{"formula": "SiMe3Cl adsorbed on hydroxylated anatase TiO2(001), with 4.7 terminal OH per nm²", "case": "adsorbed as the whole molecule, 0.78 per square nanometre", "xc": "RPA+rSE@PBEsol//r²SCAN+rVV10", "remark": "not checked against measurements; the real surface's reconstruction is left out", "ΔE_ads (negative means binding) [eV]": -0.62}
{"formula": "Al surface vacancy on Al-terminated D0_22-Al3Ta(001)", "case": "bulk-terminated, minimum-surface-energy termination", "xc": "RPBE", "remark": "the same calculation in r2SCAN missed its lab check on pure metals' adatoms; this ideal face wouldn't be stable in equilibrium", "hopping barrier [eV]": 0.45}
{"formula": "MeNH2 adsorbed on bare Co(0001)", "case": "adsorbed as the whole molecule, 1.19 per square nanometre", "xc": "rev-vdW-DF2", "shortest bond from adsorbate N to surface Co [angstrom]": 2.08}
{"formula": "gas-phase ion-pair formation e⁻ + V(O)Me2 → VMe2⁺ (rearranged) + O⁻ + e⁻", "xc": "r²SCAN-D4//ωB97X-D3(BJ)", "remark": "not checked against measurements", "reaction threshold energy from thermochemistry at 0 K [eV]": 12.07}
{"formula": "iridium monosilicide (102) surface", "sg": "Pnma", "case": "outer planes as cut: Si/Ir/Ir/Si at depths of 0.0/0.6/1.1/1.7 Å, axes: 5.6 × 3.3 × 6.3 Å", "xc": "optB88-vdW//rev-vdW-DF2", "remark": "not checked against measurements", "WF [eV]": 5.1, "expt.": "IrSi (Pnma): work function 5.08 eV (photoemission in UHV)"}
{"formula": "extra Mg atom in phosphosilicate glass with one P to eight Si", "case": "E_F halfway between the valence and conduction band edges", "xc": "r2SCAN", "remark": "not checked against measurements; the glass is a bond-switching model; no lower charge was tried", "ground-state charge state [e]": 0.00}
{"formula": "clean (0001) surface of ruthenium", "case": "C atom (bonded to 3 H and N, and to Ru of the surface; one of 2 alike) of intact adsorbed Ta(NMe2)5, adsorbate coverage of 0.99 per nm²", "xc": "r²SCAN ΔSCF on r²SCAN+rVV10 geometries", "remark": "not checked against measurements; at best metastable, as a reacted form is lower", "ΔE_B(C 1s) relative to C bound to 3 H and N in PDMAT vapor, vacuum-referenced by adding the adsorbate-free surface's work function [eV]": -0.39, "initial-state part of the C 1s shift (relative to C bonded to 3 H and N in gaseous Ta(NMe2)5, after adding the adsorbate-free surface's work function) [eV]": 2.32, "final-state (screening) part of the C 1s shift (relative to C bonded to 3 H and N in gaseous Ta(NMe2)5, after adding the adsorbate-free surface's work function) [eV]": -2.71}
{"formula": "hexagonal gallium mononitride", "case": "Mo_i center, μ_tot(q = +3) = 3 μB, μ_tot(q = +2) = 2 μB", "xc": "HISS", "remark": "such values missed their lab check", "free-to-bound emission linewidth at 0 K (electron capture in charge state +3) [eV]": 0.41, "PL FWHM (0 K, hole capture, initial charge +2) [eV]": 0.42}
{"formula": "amorphous Ga-Zn oxide (Ga:Zn = 1:2)", "case": "O atom (bonded to 2 Ga and 2 Zn at 1.87 to 2.45 Å), defect-free, quenched sample 1", "xc": "LAK on r²SCAN geometries", "remark": "such values missed their lab check; a learned potential made the glass", "NQCC C_Q for ¹⁷O [MHz]": -2.16}
{"formula": "polar o-Hf0.5Zr0.5O2 with 6.25% of the cations replaced by Gd and 1.56% of the O sites left vacant as compensation", "case": "(111) film, +1% biaxial strain, Hf15Zr15Gd2O63 SQS cell, homogeneous polarization switching via the tetragonal phase", "xc": "LDA", "remark": "the same calculation in r2SCAN+rVV10 missed its lab check; the tetragonal structure is distorted; real films switch at far lower fields", "intrinsic coercive field from max. dE/dP along the path, forward switching [MV/cm]": 10.0, "intrinsic E_c from the steepest slope of the path (backward) [MV/cm]": 7.8}
{"formula": "CrGa4", "sg": "Im-3m", "case": "r2SCAN structure", "xc": "r²SCAN+SOC + Boltzmann transport with a constant mean free path", "remark": "the same calculation in r2SCAN missed its lab check; the mean Hall coefficient's sign depends on the scattering that is assumed; may not be converged", "ordinary Hall coefficient for ω_cτ ≪ 1 at 295 K (R_H < 0 for electrons) [×10⁻¹⁰ m³/C]": 51.0}
{"formula": "gaseous FeI2(CO)2", "case": "name: dicarbonyldiiodoiron", "xc": "PBE0-D3(BJ)//ωB97X-D3(BJ)", "remark": "a ground state's spin is unsure", "spin-state splitting E_triplet − E_quintet (no ZPE) [eV]": 0.18}
{"formula": "clean Si0.5Ge0.5(001)-2×1", "case": "band of the symmetric Si-Cl stretch of Cl bonded to Si (mixed with the Si-Si stretch of SiH bonded to two Cl and Si; one mode per cell) at the reacting site after the step SiH2Cl2(g) → SiHCl2* + H* (at the two atoms of one dimer (bare Si and bare Si)), in-plane cell area of 2.5 nm²", "xc": "rev-vdW-DF2", "remark": "the product may have lower forms", "average length of the stretching bonds [angstrom]": 2.077}
{"formula": "aqueous cleavage of the Si-O bond of SiF3-OB(OH)3⁻ (a cluster model of borosilicate glass) by acid hydrolysis with H3O⁺", "case": "3 extra explicit H2O, [etchant] = 1 M, associative pathway", "xc": "ωB97M-V/C-PCM//B3LYP-D4", "remark": "this method missed its lab check", "Gibbs free energy barrier at 25 °C (largest rise from the reactants or any preceding minimum) [kJ mol⁻¹]": 31.7, "log10 k (Eyring, per bond, k in s⁻¹, 25 °C, 1 M etchant)": 7.2}
{"formula": "Te segregated at the Σ5 (210)[001] symmetric tilt grain boundary in fcc Ag", "case": "solute coverage of one atom per 0.75 nm²", "xc": "r2SCAN", "remark": "not checked against measurements", "ΔE_seg,FS from substitutional bulk Ag, solute in as-cleaved position, negative if bound [eV]": -1.33}
{"formula": "unpassivated, adsorbate-free Si(001) surface, 2×1", "case": "reaction SiH2Cl2(g) → SiHCl2* + H* (dissociative adsorption) at neighbouring atoms of two dimers in one row (bare Si and bare Si), A = 2.36 nm² per surface cell", "xc": "rev-vdW-DF2//r²SCAN+rVV10", "remark": "r2SCAN+rVV10 missed its lab check on barriers; the path was followed in a higher electronic state", "E_a (relative to the adsorbed state) [eV]": 0.26, "apparent barrier referenced to separated reactants [eV]": -0.13, "reverse barrier [eV]": 1.74, "ΔE‡_overall, largest rise from any state to a subsequent one [eV]": 0.26}
{"formula": "cubic boron monoarsenide", "sg": "F-43m", "case": "Sb_As center, neutral charge state, defect density 1×10²⁰ cm⁻³", "xc": "r²SCAN + T-matrix and Boltzmann transport", "remark": "this method missed its lab check", "mode-averaged phonon-defect scattering rate at ν = 1.5 THz [ns⁻¹]": 0.11, "mode-averaged phonon-defect scattering rate at ν = 2 THz [ns⁻¹]": 0.43, "mode-averaged phonon-defect scattering rate at ν = 3 THz [ns⁻¹]": 4.6, "mode-averaged phonon-defect scattering rate at ν = 4 THz [ns⁻¹]": 57, "mode-averaged phonon-defect scattering rate at ν = 6 THz [ns⁻¹]": 32, "mode-averaged phonon-defect scattering rate at ν = 8 THz [ns⁻¹]": 20}
{"formula": "Ru_Pt point defect in suspended monolayer 1T-PtS2", "xc": "r²SCAN+rVV10", "remark": "a lower bound, as the guest's own compounds aren't counted; not checked against measurements", "uncharged-defect formation energy (Pt-rich, μ_Ru from bulk hcp Ru) [eV]": 1.01, "uncharged-defect formation energy (S-rich, μ_Ru from bulk hcp Ru) [eV]": -0.10}
{"formula": "gas-phase dissociation YMe2(OH) → YMe(OH) + CH3", "xc": "B2GP-PLYP-D3(BJ)//ωB97X-D3(BJ)", "remark": "not checked against measurements", "bond dissociation energy (BDE) at 0 K [eV]": 2.67}
{"formula": "Cp/NiAl(110) (Al/Ni-terminated)", "case": "in-plane cell area 0.94 nm²", "xc": "rev-vdW-DF2", "remark": "a forced packing, past saturation", "WF at 6.4 per nm² [eV]": 4.02, "Bader net charge per adsorbed species (mean) at 6.4/nm² [e]": -0.57}
{"formula": "amorphous In-Ga-Zn-O (In:Ga:Zn = 4:2:3)", "case": "In atom (bonded to 5 O; to 4 O without the defect; 2.53 Å from the defect) at interstitial H (charge +1; as a hydroxyl; nearest metals Zn at 2.4 Å, In at 2.5 Å, Zn at 2.6 Å, In at 2.7 Å and Ga at 3.0 Å)", "xc": "r2SCAN", "remark": "such values missed their lab check, which had only other elements; a learned potential made the glass", "¹¹⁵In quadrupolar coupling constant C_Q [MHz]": 308, "EFG tensor asymmetry": 0.49}
{"formula": "Ir(111) with one fcc-bound O atom per four top-layer Ir atoms (2×2 periodicity)", "case": "intact adsorbed SiMe2(NMe2)2, adsorbate coverage of 0.98 per nm²", "xc": "r²SCAN on r²SCAN+rVV10 geometries", "work function after adsorption [eV]": 3.98}
{"formula": "bare TiN(100)", "case": "reaction Ru(EtCp)(dmpd) → Ru(dmpd)* + EtCp* (Ru(EtCp)(dmpd) = (2,4-dimethylpentadienyl)(ethylcyclopentadienyl)ruthenium), 1.16 nm² cell", "xc": "r²SCAN+rVV10", "remark": "crowded by its periodic images", "q_B(reacting Ru, TS) from Bader charge analysis [e]": 0.36}
{"formula": "amorphous In-Ga-Zn-O (In:Ga:Zn = 1:1:2)", "case": "O atom (bonded to 1 In, 2 Ga and 1 Zn at 1.89 to 2.26 Å), quenched sample no. 2, free of defects", "xc": "r²SCAN with semicore states", "remark": "such values missed their lab check; a learned potential made the glass", "NQCC C_Q for ¹⁷O [MHz]": 3.09}